DFT results

TiPdAu [I4mm], under biaxial strain of -0.5% in the (110) plane / PBEsol (remark: without LO-TO splitting) / highest optical phonon frequency at Γ 222 cm⁻¹
Co2Ni3Ag [P4/mmm], under biaxial strain of +0.75% in the (001) plane / r²SCAN / perpendicular strain ε_⊥ along the (001) normal -0.951 %
Ni2B [I4/mcm], +2.4% uniaxial strain along [001] / HISS / lowest ω_opt(Γ) (< 0 if imaginary) 121.0 cm⁻¹
HfPtSe3Te [P3m1] / vdW-DF2 / calculated VBM–CBM gap 0.23 eV
MgSc2Se4 [R-3m] / LDA (remark: without LO-TO splitting) / highest optical phonon frequency at Γ 357 cm⁻¹
V3Mo2 [R-3m], at 3 GPa / SCAN / average DOS within approximately ±0.2 eV of the Fermi level 0.789 states/eV per atom
CdGaAsSe [R3m] / PBEsol / ΔE_f -0.40 eV atom⁻¹
CsScTe2 [P6_3/mmc] / PBEsol / atomic volume 34.5 Å³/atom
KNa2POS3 [Cm], +3% biaxial strain in the (001) plane / r²SCAN / static dielectric constant ε_0 7.7
BaFe2Sb2 [I4/mmm] / PBEsol (remark: not the ground state) / ΔE_f -0.22 eV atom⁻¹
Rh2LiSi2 [P4/mbm] / PBEsol (remark: doubtful) / phonon-limited in-plane resistivity ρ_ab at 300 K 21.18 μΩ-cm / 300 K lattice-scattering resistivity along c 22.50 μΩ-cm / electron-phonon coupling parameter 0.317
CsPb2F5 [I4/mmm] / PET-MAD-S 1.6+D3(BJ) (machine-learned potential) / elastic stiffness constant C11 93.29 GPa / elastic stiffness constant C12 43.97 GPa / elastic stiffness constant C13 6.51 GPa / elastic stiffness constant C33 28.60 GPa / elastic stiffness constant C44 -0.97 GPa
AlB2-type MnB2 [P6/mmm], [0001], [11-20] shear strain component = +2.25% / PBEsol+SOC / average DOS within approximately ±0.4 eV of the Fermi level 0.269 states/eV per atom / largest local magnetic moment (spin contribution) 2.377 μB / maximum absolute m_orb over all atomic sites 0.003 μB [measured: unstrained MnB2 (P6/mmm): ordered moment = 2.6 μB (powder, for Mn, neutron diffraction)]
ordered Sc0.5Al0.5N [R3m], under biaxial strain of +3% in the (0001) plane / GLLB-SC / calculated minimum direct band gap 5.455 eV
BeCd2Te3 [P3m1], under biaxial strain of +2.4% in the (0001) plane / r²SCAN / calculated minimum direct band gap 1.568 eV
ordered Hf0.75Ti0.25P [P3m1] / BLYP / ΔE_f -1.21 eV atom⁻¹